{"formula": "B20 PtAl", "case": "uniaxial [111] strain of +2.4%", "xc": "DFT-PBEsol", "remark": "without LO-TO splitting", "ω_max(Γ) [cm⁻¹]": 343}
{"formula": "ZnHfO₃", "sg": "R3̄", "xc": "r²SCAN+D3(BJ)", "remark": "without LO-TO splitting", "ω_max(Γ) [cm⁻¹]": 677}
{"formula": "RbLiSnCl₆", "sg": "P312", "case": "under an applied pressure of 3 GPa", "xc": "DFT-PBEsol", "remark": "without LO-TO splitting", "ω_max(Γ) [cm⁻¹]": 346}
{"formula": "Y₂RhGe", "sg": "Amm2", "xc": "DFT-PBEsol", "remark": "without LO-TO splitting", "ω_max(Γ) [cm⁻¹]": 212}
{"formula": "CaIn₂SnO₆", "sg": "R3", "case": "under an applied pressure of 9 GPa", "xc": "DFT-PBEsol", "remark": "without LO-TO splitting", "ω_max(Γ) [cm⁻¹]": 642}
{"formula": "AuAsTe₄", "sg": "C2/m", "case": "uniaxial [100] strain of +0.75%", "xc": "DFT (r2SCAN)", "remark": "without LO-TO splitting", "ω_max(Γ) [cm⁻¹]": 150}
{"formula": "Ru₂PtAl₃", "sg": "Cmmm", "xc": "HSE03", "remark": "without LO-TO splitting", "ω_max(Γ) [cm⁻¹]": 354}
{"formula": "LaRhAs", "sg": "I41md", "case": "-1.5% biaxial strain in the (001) plane", "xc": "DFT-PBEsol", "remark": "without LO-TO splitting", "ω_max(Γ) [cm⁻¹]": 252}
{"formula": "Y2PdAg", "sg": "P4/mmm", "xc": "DFT (LDA)", "remark": "without LO-TO splitting", "ω_max(Γ) [cm⁻¹]": 180}
{"formula": "HfPb₂GeO₈", "sg": "Imm2", "xc": "PET-OMat-S+D3(BJ) (machine-learned potential)", "remark": "without LO-TO splitting", "ω_max(Γ) [cm⁻¹]": 722}
{"formula": "Ba2Sb", "sg": "Fm-3m", "xc": "rev-vdW-DF2", "remark": "without LO-TO splitting", "ω_max(Γ) [cm⁻¹]": 107}
{"formula": "ordered Ga₀.₅Al₀.₅P₀.₅Sb₀.₅", "sg": "P4̄m2", "case": "under an applied pressure of 6 GPa", "xc": "DFT (r2SCAN)", "remark": "without LO-TO splitting", "ω_max(Γ) [cm⁻¹]": 434}
{"formula": "SrO₄Br₂", "sg": "Ccce", "xc": "HSE06+D3", "remark": "without LO-TO splitting", "ω_max(Γ) [cm⁻¹]": 787}
{"formula": "LuPO₄", "sg": "P4/nbm", "xc": "hybrid DFT (HSE06)", "remark": "without LO-TO splitting", "ω_max(Γ) [cm⁻¹]": 1023, "observed": "LuPO4 (I41/amd): highest zone-centre phonon = 1069 cm⁻¹ (single crystal, polarized micro-Raman at room temperature)"}
{"formula": "Fe3CuNi2Ge2", "sg": "Fmmm", "xc": "DFT (r2SCAN)", "remark": "doubtful; without LO-TO splitting", "ω_max(Γ) [cm⁻¹]": 293}
{"formula": "fluorite CeO₂", "case": "uniaxial [001] strain of +0.75%", "xc": "DFT-PBEsol", "remark": "without LO-TO splitting", "ω_max(Γ) [cm⁻¹]": 437, "observed": "unstrained CeO2 (cubic fluorite, Fm-3m): highest zone-centre phonon = 464 cm⁻¹ (ceramic, 300 K, Raman scattering)"}